| compound | space group | experimental value | method | electron-phonon coupling λ in r2SCAN |
|---|---|---|---|---|
| intermetallic LuGa$_3$ | Pm$\bar{3}$m, cubic | electron–phonon coupling constant = 0.55 (cubic AuCu3-type, single crystal, by McMillan's formula, specific heat with McMillan inversion) | linear response in r2SCAN | 0.61 |
| intermetallic Zr$_2$TcCd | P4/mmm, tetragonal | - | linear response in r2SCAN | 0.73 |
| intermetallic ScTiTc$_2$ | Fm$\bar{3}$m, cubic | - | linear response in r2SCAN | 0.72 |
| CaPdGeSi$_2$ | I4mm, tetragonal | - | linear response in r2SCAN | 0.70 |
| intermetallic ZrTaTc$_2$ | Fm$\bar{3}$m, cubic | - | linear response in r2SCAN | 0.43 |
| Tc$_2$ZnSi$_2$ (technetium zinc silicide) | I4/mmm, tetragonal | - | linear response in r2SCAN | 0.45 |
| intermetallic BaSn$_3$ | P6$_3$/mmc, hexagonal | - | linear response in r2SCAN | 0.77 |
| MgAl2B4 | Immm | - | linear response in r2SCAN | 0.26 |
| SrPtAl | P4/nmm | - | linear response in r2SCAN | 0.44 |
| Ba2Cd | I4/mmm | - | linear response in r2SCAN | 0.39 |
| Sc2RuZn | Fm-3m | - | linear response in r2SCAN | 0.27 |
| intermetallic LuYHg$_2$ | Fm$\bar{3}$m, cubic | - | linear response in r2SCAN | 0.50 |
| Sc2TcBe | Fm-3m | - | linear response in r2SCAN | 0.62 |
| intermetallic SrAgAu$_4$ | F$\bar{4}$3m, cubic | - | linear response in r2SCAN | 0.41 |
| Zr2MoTc3 | R-3m | - | linear response in r2SCAN | 0.91 |
| CaPdSi$_3$ (calcium palladium silicide) | I4mm, tetragonal | - | linear response in r2SCAN | 0.63 |
| LiCuSb | F-43m | - | linear response in r2SCAN | 0.34 |
| PdInGaTe$_3$ (palladium indium gallium telluride) | P3m1, trigonal | - | linear response in r2SCAN | 0.82 |
| Sc$_2$ZrS$_4$ (scandium zirconium sulfide) | Cmmm, orthorhombic | - | linear response in r2SCAN | 0.59 |
| intermetallic Mo$_3$Re | Fm$\bar{3}$m, cubic | Re0.25Mo0.75 (alloy, Im-3m): electron–phonon coupling constant = 0.69 (by McMillan's formula, McMillan formula) | linear response in r2SCAN | 1.01 |
| intermetallic LuYAg$_2$ | Fm$\bar{3}$m, cubic | - | linear response in r2SCAN | 0.34 |
| intermetallic Sr$_2$GaSn | Amm2, orthorhombic | - | linear response in r2SCAN | 0.21 |
| intermetallic Ni$_2$In$_3$ | P$\bar{3}$m1, trigonal | - | linear response in r2SCAN | 0.16 |
| intermetallic LiAl$_7$ | Fm$\bar{3}$m, cubic | - | linear response in r2SCAN | 0.41 |